Calculated properties

formula; space group; system; experiment; method; remark; result
triclinic YIn2Ga9N12; No. 1; +1.5% biaxial strain in the (010) plane; -; MACE-MPA-0 (machine-learned potential); -; cell volume per atom 13 Å³ per atom
orthorhombic W2MoSi6; No. 69; -; -; PBE+rVV10L; -; calculated VBM–CBM gap 0.0 eV
Sc6C5N; C2/m; -; -; DFT (LDA); -; average DOS within approximately ±0.4 eV of the Fermi level 0.586 states/eV per atom
tetragonal SnPbSeTe; No. 123; -; -; DFT-PBE; -; cell volume per atom 32 Å³ per atom
orthorhombic Cu5AuSn2; No. 38; +1% biaxial strain in the (010) plane; -; DFT (LDA); -; average DOS within approximately ±0.2 eV of the Fermi level 0.248 states/eV per atom
cubic ordered CuZnAs0.25P0.75; No. 215; -; -; DFT-r2SCAN; -; cell volume per atom 15 Å³ per atom
InScN2; P4/mmm; -; -; DFT-PBE; -; compression modulus 177 GPa
orthorhombic Ba3Ti2SnO9; No. 35; -1.2% uniaxial strain along [010]; -; SevenNet-l3i5 (machine-learned potential); -; "E_strained − E_unstrained 1.485 meV atom⁻¹; stress along the uniaxial loading direction (positive for tension) -2.870 GPa"
tetragonal MnFeAs; No. 129; -; -; SevenNet-l3i5 (machine-learned potential); -; formation energy per atom -0.2 eV/atom
rhombohedral Cs4PbCTe; No. 160; -; -; PBEsol+D3(BJ); doubtful: it includes the strain energy of another functional's geometry; formation energy per atom 0.2 eV/atom
WSiC2; P3m1; -3% biaxial strain in the (0001) plane; -; DFT-PBEsol; -; average DOS within approximately ±0.2 eV of the Fermi level 0.422 states/eV per atom
VOCl; -; sheet, +2% biaxial strain in its plane; -; DFT-r2SCAN; -; total magnetic moment per atom 0.7 μB per atom
cubic Sr2MgReO6; No. 225; +1.2% shear strain between [001] and [110]; -; DFT-PBE; -; calculated VBM–CBM gap 0.0 eV
orthorhombic BaTiS3 (barium titanium trisulfide); No. 38; -; BaTiS3 (P63/mmc): volume 22.92 Å³/atom (diffraction); DFT-PBEsol; -; cell volume per atom 22 Å³ per atom
BiTaBr8; P2/m; -; -; PBE+D3(BJ); doubtful; CBM effective mass 0.58 m₀
2H-tin(IV) sulfide; No. 164; -1.2% biaxial strain in the (0001) plane; unstrained SnS2 (CdI2 type (C6), P-3m1): smallest direct gap 2.88 eV (direct transition, optical absorption); PBE+D3(BJ); -; calculated Eg^dir 1.875 eV
LiTl2InF6; Fm-3m; +2% uniaxial strain along [001], other dimensions held; -; DFT-PBE; -; "E_strained − E_unstrained 0.790 meV atom⁻¹; stress along the uniaxial loading direction (positive for tension) 0.786 GPa"
zinc blende gallium(III) antimonide; -; +2% biaxial strain in the (001) plane; GaSb (F-43m): highest zone-centre phonon 226 cm⁻¹ (by Raman scattering, on a bulk sample); DFT-PBEsol; without LO-TO splitting; highest Γ-point phonon frequency 217 cm⁻¹
rhombohedral CsNbO3 (caesium niobate); No. 160; -; -; DFT-r2SCAN; doubtful: it includes the strain energy of another functional's geometry; ΔE relative to Amm2 41.50 meV atom⁻¹
rhombohedral TaWCo3Cu; No. 160; -; -; MACE-MPA-0 (machine-learned potential); -; "shear modulus (VRH average) 77.40 GPa; VRH Young's modulus 208.8 GPa; stiffness matrix element C11 356.3 GPa; stiffness matrix element C12 197.7 GPa; stiffness matrix element C13 163.7 GPa; stiffness matrix element C33 316.5 GPa"
rhombohedral elemental antimony; No. 166; -2.25% uniaxial strain along [1-100]; unstrained Sb (A7 (Sb-I), R-3m): highest zone-centre phonon 149.8 cm⁻¹ (300 K, Raman spectroscopy); DFT-r2SCAN; without LO-TO splitting; highest Γ-point phonon frequency 159 cm⁻¹
tetragonal La3Ti2N3O4; No. 119; -; -; DFT-PBEsol; -; formation energy per atom -2.6 eV/atom
rhombohedral ordered PbS0.5Se0.5; No. 166; -1% uniaxial strain along [1-100]; -; PET-MAD-S 1.6 (machine-learned potential); -; lowest optical phonon frequency at Γ (imaginary shown as negative) 45.78 cm⁻¹
trigonal PtCu2; No. 164; +1% biaxial strain in the (0001) plane; -; DFT-PBE; -; calculated VBM–CBM gap 0.0 eV
SnZn3O4; Imm2; -; -; PBE+D3(BJ); doubtful: it includes the strain energy of another functional's geometry; formation energy per atom -1.2 eV/atom
tetragonal Fe (elemental iron); No. 139; +2.4% biaxial strain in the (001) plane, other dimensions held; unstrained Fe (γ, Fm-3m): ordered moment 0.7 μB (for Fe, neutron diffraction); DFT (LDA); -; "average DOS within approximately ±0.4 eV of the Fermi level 1.551 states/eV per atom; largest on-site spin moment 1.350 μB"
hexagonal ZnAl2GeO6; No. 187; at 4.5 GPa; -; rev-vdW-DF2; -; average DOS within approximately ±0.2 eV of the Fermi level 0.086 states/eV per atom
TiSi2; Fm-3m; -; TiSi2 (face-centred orthorhombic, Fddd): band gap 0 eV (a metal, no gap); optB88-vdW; -; calculated VBM–CBM gap 0.0 eV
rutile-type nickel difluoride; -; +3% biaxial strain in the (001) plane; -; DFT-PBE; "doubtful; without LO-TO splitting"; highest Γ-point phonon frequency 372 cm⁻¹
trigonal K3IBr2; No. 164; -; -; MACE-MPA-0 (machine-learned potential); without LO-TO splitting; highest Γ-point phonon frequency 144 cm⁻¹
chalcopyrite zinc silicon diarsenide; No. 122; -3% biaxial strain in the (100) plane; -; DFT-PBE; -; CBM effective mass 0.35 m₀
rhombohedral Pb3Si3N8; No. 166; -; -; DFT-PBE; -; cell volume per atom 12 Å³ per atom